Simulation summary

Within DFT (PBEsol), AgMo [P4/mmm, No. 123] is found to have a cell volume per atom of 15.7 A^3/atom. Within PET-MAD-S 1.6 (machine-learned potential), Ge₂SSe₃ [C2, No. 5] (+1.6% uniaxial strain along [001], other dimensions held) is found to have a lowest optical phonon frequency at Γ (imaginary shown as negative) of 61.02 cm⁻¹. Pd2GeSi2 [I4/mmm] was studied in MACE-MPA-0 (machine-learned potential) (remark: doubtful: it relaxed to a cell whose proportions differ from the given one's by over 8%), where its elastic modulus C44 equals 17.50 GPa. RuPbO₃ [Pm3̄m, No. 221] (at 10 GPa) was studied in DFT (r2SCAN), where its N(EF) equals 0.268 states/eV per atom, its spin polarization near the Fermi level equals -46.81 % and its largest single-site spin moment (m_max) equals 1.116 μ_B. NiPtCoW [Pmmm, No. 47] was studied in MACE-MPA-0 (machine-learned potential), where its cell volume per atom equals 13.2 A^3/atom. Ti₂TaZrSi₄ [Pmmm, No. 47] was studied in DFT (PBEsol), where its mean density of states in a window of roughly ±0.4 eV centred on EF equals 0.552 states/eV per atom. Cd₂Ti [P6₃/mmc, No. 194] was studied in SevenNet-0 (machine-learned potential), where its elastic modulus C11 equals 99.44 GPa, its elastic modulus C12 equals 43.44 GPa, its elastic modulus C13 equals 52.33 GPa, its elastic modulus C33 equals 139.7 GPa and its elastic modulus C44 equals -26.40 GPa. Zn₃CdMg₂O₆ [R3, No. 146] was studied in MACE-MPA-0 (machine-learned potential), where its cell volume per atom equals 13.0 A^3/atom. Within MACE-MPA-0 (machine-learned potential), AlW₄Ti₂Ta [P4/mmm, No. 123] is found to have a shear modulus (VRH average) of 44.77 GPa, a polycrystalline Young's modulus (Hill) of 124.3 GPa, an elastic modulus C11 of 271.0 GPa, an elastic modulus C12 of 118.3 GPa, an elastic modulus C13 of 169.2 GPa and an elastic modulus C33 of 213.6 GPa. Within HSE06@PBE, a nanosheet of CdSnS₂ (remark: doubtful) is found to have an electron affinity of 3.77 eV. Within DFT (r2SCAN), rock-salt LiBr [Fm3̄m, No. 225] is found to have a shear modulus (VRH average) of 18.79 GPa, a polycrystalline Young's modulus (Hill) of 46.12 GPa, an elastic modulus C11 of 49.90 GPa, an elastic modulus C12 of 17.38 GPa and an elastic modulus C44 of 20.69 GPa. As measured, it has a shear modulus of 15.06 GPa (rock salt, 295 K, Hill average of single-crystal elastic constants, ultrasonic pulse), a Young's modulus of 37.67 GPa (NaCl structure, polycrystal, 298 K, Voigt-Reuss-Hill average of single-crystal constants, from single-crystal elastic constants), a C11 of 39.2 GPa (NaCl type, single crystal, 300 K, adiabatic), a C12 of 19.07 GPa (B1, single crystal, 298 K, adiabatic) and a C44 of 19.3 GPa. W₂CdMgO₈ [P2, No. 3] (+2.4% uniaxial strain along [001]) was studied in HSE06@PBE, where its calculated band gap equals 4.89 eV. cubic CrN (-1% uniaxial strain along [111]) was studied in DFT (r2SCAN) (remark: not the ground state), where its net spin moment equals 1.46 μB per atom. Within PBE0@PBE, AlB3N2P2 [Imm2] is found to have a calculated direct band gap of 3.481 eV. Within DFT (r2SCAN), MoWO₅ [I4mm, No. 107] (remark: doubtful: it includes the strain energy of another functional's geometry) is found to have a formation energy per atom of -1.97 eV/atom. Sn2GeC [P-4m2] (-1% biaxial strain in the (001) plane) was studied in DFT (r2SCAN), where its a equals 3.894 Å, its lattice parameter c equals 5.709 Å, its volumetric mass density equals 6.178 g cm⁻³, its ⟨dNN⟩ equals 2.353 Å, its min. C–1NN distance equals 2.285 Å and its longest C bond length in the first coordination shell equals 2.285 Å. Within PET-MAD-S 1.6 (machine-learned potential), MgAg2 [Immm] (-1.5% uniaxial strain along [001]) is found to have a cell volume per atom of 17.7 A^3/atom. Within DFT (PBE), Al₄MoNb [F222, No. 22] (at 5 GPa) is found to have an a of 4.980 Å, a lattice parameter b of 8.296 Å, a lattice parameter c of 9.043 Å, a volumetric mass density of 5.276 g cm⁻³, a ⟨dNN⟩ of 2.671 Å and a min. Mo–1NN distance of 2.671 Å. Within r2SCAN+D3(BJ), MoTiW₂Se₈ [Pmm2, No. 25] (+1% biaxial strain in the (010) plane) is found to have a cell volume per atom of 21.1 A^3/atom. In₄P₂AsN [R3m, No. 160] was studied in SevenNet-l3i5 (machine-learned potential) (remark: without LO-TO splitting), where its ω_max(Γ) equals 448 cm⁻¹. Sb2TiAlO6 [Pmm2] was studied in DFT (LDA) (remark: doubtful: it relaxed to a cell whose proportions differ from the given one's by over 8%), where its cell volume per atom equals 11.5 A^3/atom. Within PW91, cubic TiPbO₃ is found to have a hole effective mass (harmonic mean over directions) of 0.450 m_0. Within DFT (LDA), HfLa₂SrO₆ [P2₁/c, No. 14] (+3.6% shear strain between [001] and [010]) (remark: doubtful) is found to have a conduction-band effective mass of 2.77 m_0. TlAlPt₄P₃I₃ [P3m1, No. 156] (-1.5% uniaxial strain along [0001]) was studied in DFT (PBEsol), where its ⟨ε⊥⟩ equals 0.426 %.